At the r²SCAN level, LaMg2VN4 [P3121] shows a compression modulus of 115 GPa. According to r2SCAN+U, KNaFeGeO4 [No. 82] has a compression modulus of 70 GPa. According to r2SCAN+U, BaCo2MnO6 [No. 148] has a compression modulus of 120 GPa. According to r2SCAN+U, LiBaAlV2Si3O12 [P21] has a compression modulus of 102 GPa. According to r²SCAN, Cu4Cd2Zn [No. 148] has a compression modulus of 113 GPa. According to r2SCAN+rVV10, InGa2S3 [Pnnm] has a compression modulus of 33 GPa. According to r2SCAN+rVV10, TbCuTe2 [No. 156] has a compression modulus of 58 GPa. Experiment gives YTe (Fm-3m) a bulk modulus of 67 GPa (powder, high-pressure energy-dispersive XRD). At the PBEsol level, rock-salt YTe [No. 225] shows a compression modulus of 69 GPa. At the r²SCAN level, Sc4Ge2O4Te [I4/mmm] shows a compression modulus of 103 GPa. According to r²SCAN, LiNbRhGa [No. 216] has a compression modulus of 165 GPa. At the r2SCAN+rVV10 level, HfSn3S6 [No. 160] shows a compression modulus of 36 GPa. At the r2SCAN+U level, RbTl3Cu4O4 [No. 8] shows a compression modulus of 27 GPa. According to r2SCAN+U, ZnMo2O4 [Pnma] has a compression modulus of 172 GPa. According to r²SCAN, ScTi4C4O [No. 129] has a compression modulus of 229 GPa. According to r²SCAN, Na2HgGeS4 [No. 121] has a compression modulus of 39 GPa. According to r²SCAN, OsSi [Pm-3m] has a compression modulus of 319 GPa.